With r2SCAN+D3(BJ), we obtain for monoclinic F2 H2 Sn1 in C2/c (at 4 GPa) a lattice constant a of 7.831 Å, a unit-cell edge length b of 3.941 Å, a length of lattice vector c of 6.822 Å, a density of 5.231 g/cm^3, a ⟨dNN⟩ of 1.913 Å and a d_min(F–first shell) of 2.298 Å. Calculations on monoclinic Al2 Ga2 P3 Sb1 in Cm with DFT-HSE06 yield a lattice constant a of 13.21 Å, a unit-cell edge length b of 3.987 Å, a length of lattice vector c of 6.906 Å, a density of 3.785 g/cm^3, a ⟨dNN⟩ of 2.397 Å and a cell angle beta (conventional cell) of 100.2 deg. Calculations on monoclinic Ag1 Bi2 Sn1 Te4 in P2/m (at 2 GPa) with DFT-r2SCAN yield a lattice constant a of 7.587 Å, a unit-cell edge length b of 4.405 Å, a length of lattice vector c of 7.623 Å, a density of 7.973 g/cm^3, a ⟨dNN⟩ of 3.063 Å and a d_min(Bi–first shell) of 3.126 Å. With DFT-r2SCAN, we obtain for orthorhombic Au1 Co4 Cu5 Hf6 in Amm2 a lattice constant a of 6.351 Å, a unit-cell edge length b of 11.66 Å, a length of lattice vector c of 6.691 Å, a density of 12.21 g/cm^3, a ⟨dNN⟩ of 2.562 Å and a d_min(Cu–first shell) of 2.576 Å. Calculations on monoclinic Ba3 Ga4 Ge2 in C2/m with DFT-r2SCAN yield a lattice constant a of 12.72 Å, a unit-cell edge length b of 4.371 Å, a length of lattice vector c of 9.107 Å, a density of 5.489 g/cm^3, a ⟨dNN⟩ of 2.845 Å and a cell angle beta (conventional cell) of 92.12 deg. Calculations on triclinic Hf1 Se4 Sn1 in P-1 (P-1 configuration, 67% heteroatomic pairs) with r2SCAN+D3(BJ) yield a lattice constant a of 3.824 Å, a unit-cell edge length b of 6.711 Å, a length of lattice vector c of 6.558 Å, a density of 6.425 g/cm^3 and a ⟨dNN⟩ of 2.656 Å. In the lab, Ge1 Hf1 Pt1 (Pnma) shows a = 6.604, b = 3.952, c = 7.63 Å (X-ray diffraction, on the paper's own axes). With DFT-r2SCAN, we obtain for orthorhombic Ge1 Hf1 Pt1 in Pnma (+1.5% equibiaxial strain in (010)) a lattice constant a of 6.735 Å, a unit-cell edge length b of 3.904 Å, a length of lattice vector c of 7.777 Å, a density of 14.49 g/cm^3, a ⟨dNN⟩ of 2.606 Å and a d_min(Hf–first shell) of 2.759 Å. With DFT-r2SCAN, we obtain for orthorhombic Ge1 Si2 Ta1 W2 in Amm2 (at 15 GPa) a lattice constant a of 3.294 Å, a unit-cell edge length b of 4.199 Å, a length of lattice vector c of 12.22 Å, a density of 13.31 g/cm^3, a ⟨dNN⟩ of 2.532 Å and a d_min(Ge–first shell) of 2.598 Å. With DFT-PBEsol, we obtain for Ni12In2AlGa in I4/mmm a lattice constant a of 5.121 Å, a length of lattice vector c of 14.30 Å, a density of 9.127 g/cm^3 and a ⟨dNN⟩ of 2.492 Å. With DFT-HSE06, we obtain for orthorhombic Ba1 Cu2 S4 Ti1 in I222 a lattice constant a of 6.048 Å, a unit-cell edge length b of 7.453 Å, a length of lattice vector c of 8.201 Å, a density of 3.958 g/cm^3, a ⟨dNN⟩ of 2.339 Å and a d_min(S–first shell) of 2.193 Å. In experiments on unstrained PuB2 (P6/mmm), the density is 12.674 g/cm³ (X-ray density). In experiments on unstrained PuB2 (hexagonal, P6/mmm), a = 3.186, c = 3.949 Å. Calculations on AlB2-type PuB2 (uniaxial [0001] strain of +3%) with DFT-PBEsol (remark: not the ground state) yield a lattice constant a of 3.090 Å, a length of lattice vector c of 4.059 Å, a density of 13.15 g/cm^3, a ⟨dNN⟩ of 2.090 Å, a d_min(Pu–first shell) of 2.702 Å and a distance from Pu to its farthest first-shell neighbor of 2.702 Å. Calculations on tetragonal Fe4 Ni1 Pt4 in I4/mmm with DFT-PBEsol yield a lattice constant a of 8.058 Å, a length of lattice vector c of 3.642 Å, a density of 14.92 g/cm^3, a ⟨dNN⟩ of 2.610 Å, a d_min(Fe–first shell) of 2.596 Å and a distance from Fe to its farthest first-shell neighbor of 2.721 Å. With DFT-PBEsol, we obtain for Fe3Ni5 in Cmmm a lattice constant a of 6.986 Å, a unit-cell edge length b of 7.018 Å, a length of lattice vector c of 3.487 Å, a density of 8.955 g/cm^3 and a ⟨dNN⟩ of 2.464 Å. Calculations on RuCu3Al3 in R3m (-1% uniaxial strain along [11-20]) with DFT-r2SCAN yield a lattice constant a of 2.768 Å, a length of lattice vector c of 42.56 Å, a density of 6.631 g/cm^3, a ⟨dNN⟩ of 2.556 Å, a d_min(Ru–first shell) of 2.559 Å and a distance from Ru to its farthest first-shell neighbor of 2.768 Å. With DFT-r2SCAN, we obtain for V2W4C3N3 in P3m1 a lattice constant a of 2.864 Å, a length of lattice vector c of 16.66 Å, a density of 12.85 g/cm^3 and a ⟨dNN⟩ of 2.140 Å. With DFT-r2SCAN, we obtain for rhombohedral Cu6 Sn1 in R-3m a lattice constant a of 4.162 Å, a length of lattice vector c of 18.22 Å, a density of 9.113 g/cm^3 and a ⟨dNN⟩ of 2.461 Å.